Q: What does DFT (PBEsol) give for TeSe5 [P1]?
A: The energy of mixing from Te and Se in the P3121 structure is -3.134 meV/atom.

Task: estimate the DFT (PBE) result for a sheet of Hf2ZrSe3S2Te.
Answer: electron affinity 5.0 eV

Q: What does DFT (PBEsol) give for AlIn2ScN4 [Pmmm] (remark: doubtful)?
A: The hole mass (harmonic mean over directions) is 0.492 m_e.

Q: What does DFT (PBE) give for Mn substituting for Fe in bcc Fe [Im-3m] (1 in 32)?
A: The density of states within about 0.4 eV of the Fermi level is 0.940 states/eV per atom, the spin polarisation near the Fermi level is 32.48 %, the net spin moment of the cell is 68.33 μB and the largest spin moment on one atom is 2.360 μB.

Q: What does r2SCAN+rVV10+SOC give for NiHfSi2 [Pmn2_1]?
A: The density of states within about 0.4 eV of the Fermi level is 0.280 states/eV per atom.

Q: What does PBE+D3(BJ) give for PtSnZr2S8 [C2/m]?
A: The computed smallest direct gap is 0.922 eV.

Experiment gives BN (P-6m2) an optical gap of 6.04 eV (deep-UV cryogenic micro-photoluminescence of the exciton).
Q: What does HSE06@PBE give for BN [P-6m2]?
A: The computed band gap is 5.6 eV.

Q: What does BLYP give for the (110) surface of FeCoPt2 [Pmmm] (8.7 Å film)?
A: The work function is 4.6 eV.

Task: estimate the MACE-MPA-0 (machine-learned potential) result for MoTa3Ge4Si4 [I4mm].
Answer: elastic constant C44 109.2 GPa, highest zone-centre vibration of the computed cell 284.8 cm⁻¹ and energy of mixing from TaGeSi and MoGeSi in the I4mm structure 10.67 meV/atom

Q: What does DFT (LDA) give for HfSiO4(010) surface [Cmmm] (13.0-Å-thick slab)?
A: The ionization energy is 7.5 eV.

When GaAgS2 (I-42d) is measured, the band gap is 2.69 eV (chalcopyrite, 300 K, direct).
Task: estimate the DFT (r2SCAN) result for chalcopyrite GaAgS2 [I-42d].
Answer: computed smallest direct gap 1.365 eV

Q: What does DFT (PBE) give for Hf5C2N3(100) surface [R-3m] (8.3-Å-thick slab)?
A: The mean distance to the nearest neighbour is 2.139 Å, the distance between the film's outermost nuclei is 7.376 Å and the shortest distance between two atoms is 2.001 Å.